Simulation summary

Zr$_2$CoNi (P2$_1$/m), (001) biaxial strain, ε = +1%
functional: EAM (force field)
remark: doubtful: it relaxed to a cell whose proportions differ from the given one's by over 8%
mean atomic volume: 16.1 Å^3/atom

ZnAlInO$_4$ (Imma)
functional: vdW-DF
mean atomic volume: 12.0 Å^3/atom

zincblende AlAs (F$\bar{4}$3m)
functional: PET-OMat-S (machine-learned potential)
mean atomic volume: 23.6 Å^3/atom
lab value: volume = 22.67 Å³/atom (diffraction)

HfCu$_3$SeS$_3$ (R3m)
functional: AM05
mean atomic volume: 21.1 Å^3/atom

RhNi$_2$Mg$_3$ (P4/mmm)
functional: DFT (r2SCAN)
mean atomic volume: 14.1 Å^3/atom

Cs$_3$TlF$_4$ (R3m), (0001) biaxial strain, ε = +2%
functional: PBEsol+D3(BJ)
mean atomic volume: 24.9 Å^3/atom

Nb$_4$Rh$_4$Ga$_2$BiSb (I$\bar{4}$)
functional: MACE-MPA-0 (machine-learned potential)
mean atomic volume: 19.4 Å^3/atom

Mg$_2$Cd$_5$STe$_6$ (R3m)
functional: DFT (r2SCAN)
mean atomic volume: 33.2 Å^3/atom